Calculations on cubic Fe13Ge3 [Pm-3m, cubic] (-0.75% uniaxial deformation along [110]) with r²SCAN yield a magnetic moment of 2.09 μB per atom.
Calculations on hexagonal EuPt [P6_3/mmc, hexagonal] with LDA yield a density of states within about 0.2 eV of the Fermi level of 3.904 states/eV per atom, a mean Fermi velocity of 0.608 10⁵ m/s, a spin polarisation near the Fermi level of 90.54 % and a largest spin moment on one atom of 6.617 μB.
Calculations on monoclinic GaAl7P2As6 [Pm, monoclinic] with SCAN0 yield a calculated smallest direct gap of 2.979 eV.
With HSE, we obtain for hcp Co [P6_3/mmc, hexagonal] (remark: doubtful: the run may have ended in a false, metastable or unconverged electronic or spin state) a density of states within about 0.2 eV of the Fermi level of 0.523 states/eV per atom, a spin polarisation near the Fermi level of -61.27 % and a largest spin moment on one atom of 2.030 μB. Measurements on it find an ordered moment of 1.71 μB (powder, for Co).
Calculations on HfPdNi2Si4 [Pm] with GGA-PBEsol yield a volume of 13.6 Å³ per atom.
With HSE, we obtain for Na2BaSrB2O6 [Cm] (+2% biaxial strain in the (100) plane) a calculated band gap of 5.28 eV.
Calculations on rock salt SnSb [Fm-3m, cubic] with GGA-PBEsol yield a volume of 28.2 Å³ per atom. As measured, SnSb (Fm-3m) has a volume of 28.79 Å³/atom (diffraction).
With HSE, we obtain for monoclinic Au2B2S2TeSe [C2, monoclinic] a calculated smallest direct gap of 1.317 eV.